Simulation summary

Within CAM-B3LYP, marcasite-type OsP₂ (Pnnm) (at the r²SCAN equilibrium geometry) is found to have a calculated direct band gap of 4.38 eV.
Experiment gives SrPbO3 (Pnma) a band gap of 1.76 eV (optical). orthorhombic SrPbO₃ (at the r²SCAN equilibrium geometry) was studied in G₀W₀@HSE06, where its calculated direct band gap equals 1.78 eV.
spinel CdIn₂O₄ (at the r²SCAN equilibrium geometry) was studied in DD-RSH-CAM with spin-orbit coupling, where its calculated direct band gap equals 3.70 eV.
β-CdTeO₃ (at the r²SCAN equilibrium geometry) was studied in r²SCANh, where its calculated direct band gap equals 3.85 eV.
Within DFT-PBE, BaTm₂ZnO₅ (Pnma) (remark: 4f levels left out) is found to have a calculated direct band gap of 3.10 eV.
Within r²SCANh, SrBi2O6 (P-31m) is found to have a calculated direct band gap of 2.85 eV.
Within DFT-HSE06, BaCuB₂O₅ (C2) is found to have a calculated direct band gap of 4.25 eV.
As measured, KSb (P21/c) has a band gap of 0.9 eV. Within B3LYP, KSb (P21/c) (on the r2SCAN+rVV10 structure) is found to have a calculated direct band gap of 1.68 eV.
RbInS2 (C2/c) was studied in AM05, where its calculated direct band gap equals 2.21 eV.
H₃PO₄ (P2₁/c) was studied in PBE0, where its calculated direct band gap equals 8.62 eV.
In the lab, SrSe (Fm-3m) shows a smallest direct gap of 4.47 eV (NaCl structure, 2 K, at X). rock-salt SrSe (Fm-3m) was studied in HSEsol, where its calculated direct band gap equals 3.58 eV.
When CsCdInTe3 (C2/c) is measured, the band gap is 1.78 eV (monoclinic). Within G₀W₀@r²SCAN, CsCdInTe₃ (C2/c) (structure relaxed with r2SCAN+rVV10) is found to have a calculated direct band gap of 2.59 eV.
Within r²SCANh, NaYbP2S6 (P-1) is found to have a calculated direct band gap of 0.66 eV.
In the lab, CsGeI3 (R3m) shows a band gap of 1.6 eV. CsGeI₃ (R3m) (structure relaxed with r2SCAN+rVV10) was studied in G₀W₀@PBE, where its calculated direct band gap equals 1.29 eV.
In experiments on SnO2 (P42/mnm), the band gap is 3.5 eV (n-type electrode). Within optB88-vdW, rutile SnO2 (P42/mnm) is found to have a calculated direct band gap of 0.77 eV.
As measured, Bi4Ge3O12 (I-43d) has a band gap of 4.1 eV (eulytite, 298 K, approximate value). Within r²SCANh, Bi4Ge3O12 (I-43d) (on the r2SCAN structure) is found to have a calculated direct band gap of 4.94 eV.
When Ga2S3 (Cc) is measured, the band gap is 3.2 eV. Within DFT-HSE06, monoclinic Ga2S3 (Cc) is found to have a calculated direct band gap of 2.93 eV.
When GeI2 (P-3m1) is measured, the band gap is 2.59 eV (optical measurement). CdI2-type GeI2 (P-3m1) was studied in PBE0, where its calculated direct band gap equals 3.62 eV.
cyanospinel K₂Zn(CN)₄ was studied in DFT-HSE06, where its calculated direct band gap equals 7.94 eV.
As measured, Na2MoO4 (Fd-3m) has an optical gap of 4.57 eV (absorption edge from [F(R)hv]^2 plot, UV-Vis diffuse reflectance). Na2MoO4 (Fd-3m) was studied in r²SCAN+rVV10, where its calculated direct band gap equals 4.88 eV.
Li2WO3(TeO3) (P21/c) was studied in HSE06, corrected for spin-orbit coupling, where its calculated direct band gap equals 4.85 eV.
Experiment gives Tl2O3 (Ia-3) a band gap of 1.6 eV (avicennite). Within r²SCAN0, bixbyite-type Tl₂O₃ is found to have a calculated direct band gap of 1.23 eV.
In the lab, Cs2HgSn3Se8 (P212121) shows a band gap of 1.96 eV (orthorhombic). Within B3LYP, Cs2HgSn3Se8 (P212121) (on the r2SCAN+rVV10 structure) (remark: it relaxed far from the starting structure) is found to have a calculated direct band gap of 2.16 eV.
La₂ZrS₅ (Pnma) (at the r²SCAN equilibrium geometry) was studied in G₀W₀@PBE, where its calculated direct band gap equals 2.18 eV.